{"formula": "LiRhAl2", "sg": "Fm-3m", "case": "neutral Al-on-Rh antisite, 32-atom cell", "xc": "LAK", "density of states within about 0.4 eV of the Fermi level [states/eV per atom]": 0.293}
{"formula": "rhombohedral Sb2Se3", "sg": "R-3m", "xc": "PBE+D3(BJ)", "volume [Å³/atom]": 26, "expt.": "Sb2Se3 (Pnma): volume = 27.09 Å³/atom (diffraction)"}
{"formula": "BP", "case": "germanium replacing boron in a sheet, 1 in 16", "xc": "PBE", "remark": "doubtful", "net spin moment of the cell [μB]": 1}
{"formula": "ScAlO3", "sg": "R3c", "xc": "SevenNet-0 (machine-learned potential)", "bulk modulus [GPa]": 184, "expt.": "ScAlO3 (orthorhombic perovskite, Pnma): bulk modulus = 232 GPa (298 K)"}
{"formula": "TaHfTe4", "case": "scandium replacing hafnium in a sheet, 16.7% Sc", "xc": "PBE", "work function [eV]": 4.5}
{"formula": "NiPtSi2", "sg": "P4mm, no. 99", "case": "(110)-oriented surface, 4.6 Å film", "xc": "PBE", "surface energy [J/m2]": 0.8}
{"formula": "Sn2CGe", "sg": "P63mc", "case": "(10-10) surface, 16.9 Å film", "xc": "PBEsol", "mean distance to the nearest neighbour [Å]": 2.306, "distance between the film's outermost nuclei [Å]": 17.12, "shortest distance between two atoms [Å]": 2.107}
{"formula": "Al2Ga2InP2As3", "sg": "Pm, no. 6", "xc": "PBEsol", "density [g/cm³]": 4.347, "mean distance to the nearest neighbour [Å]": 2.415, "lattice constant a [Å]": 6.936, "lattice constant b [Å]": 4.013, "lattice constant c [Å]": 16.49, "β of the conventional cell [°]": 98.02}
{"formula": "Zn6S5Se", "sg": "P3m1, no. 156", "case": "gallium replacing zinc (site 4 of 6), 1 in 18", "xc": "PBE+D3(BJ)", "substitution energy [eV]": 1.5}
{"formula": "Na2SeO4", "sg": "Fddd", "case": "neutral Na interstitial, 28-atom cell", "xc": "SCAN", "net spin moment of the cell [μB]": 1, "largest spin moment on one atom [μB]": 0.289}
{"formula": "ordered Hf0.5Ti0.5O2", "sg": "P2_12_12, no. 18", "case": "zirconium replacing hafnium, 1 in 4", "xc": "PBE0", "computed widest gap near the Fermi level [eV]": 5.004, "computed gap between filled and empty levels [eV]": 5.004, "expt.": "Hf0.5Ti0.5O2 (orthorhombic, Pbcn): optical gap = 3.42 eV (film, annealed, indirect allowed transition, XPS Hf:Ti 0.38:0.62, optical absorption)"}
{"formula": "InAl2N3", "case": "(11-20) film, about 10 Å thick (on the ordered crystal's own axes), with Y for the outermost In", "xc": "PBEsol", "computed band gap [eV]": 1.4}
{"formula": "MnSb2F12", "sg": "P-1", "xc": "r²SCAN+rVV10", "mean electron effective mass [m_e]": 0.71}
{"formula": "ZnMg6O7", "sg": "C2/m, no. 12", "xc": "HSE06", "computed widest gap near the Fermi level [eV]": 5.641, "computed gap between filled and empty levels [eV]": 5.641}
{"formula": "LiCuIn2Te4", "sg": "I-4", "xc": "PBE+D3(BJ)", "bulk modulus [GPa]": 38}
{"formula": "VO2(R)", "case": "(100)-oriented surface, 6.8 Å film", "xc": "PBE", "remark": "doubtful: it includes the strain energy of another functional's geometry", "surface energy [J/m2]": 0.6}
{"formula": "GaS", "sg": "R-3m, no. 166", "case": "2D sheet, 1 layer", "xc": "HSE06@PBE", "computed smallest direct gap [eV]": 3.575, "expt.": "GaS (3-layer polytype, R-3m): band gap = 2.55 eV (film, room-temperature photoluminescence)"}
{"formula": "Sn3ZnO4", "sg": "Pmm2", "xc": "rVV10", "hole mass (harmonic mean over directions) [m_e]": 0.715}
{"formula": "CuSn3O4", "sg": "P4mm, no. 99", "case": "neutral oxygen vacancy (next to 2 Cu), 32-atom cell, from the pure elements", "xc": "PBE+D3(BJ)", "formation energy [eV]": 2.2}
{"formula": "NbS2", "case": "neutral niobium vacancy in a sheet, 36-atom cell, Nb-rich", "xc": "PBE", "formation energy [eV]": 3.9}
{"formula": "MoW2NbS8", "sg": "P-6m2, no. 187", "case": "neutral sulfur vacancy (site 3 of 4), 36-atom cell", "xc": "GFN1-xTB (tight binding)", "remark": "doubtful: it relaxed to a cell whose proportions differ from the given one's by over 8%", "density of states within about 0.4 eV of the Fermi level [states/eV per atom]": 0.256}
{"formula": "Zn3S2Se", "sg": "Cm, no. 8", "case": "neutral zinc vacancy (site 5 of 6), 36-atom cell, from the pure elements", "xc": "LDA", "remark": "doubtful: it includes the strain energy of another functional's geometry", "formation energy [eV]": 3.8}
{"formula": "TiTaGe2Si2", "sg": "F222", "case": "(110) surface, 8.4 Å film", "xc": "r2SCAN", "remark": "doubtful: it includes the strain energy of another functional's geometry", "surface energy [J/m2]": 2.2}
{"formula": "AlSc2N3", "sg": "C2/m, no. 12", "case": "(001)-oriented surface, 11.8 Å film", "xc": "PBE", "ionization energy [eV]": 3.6}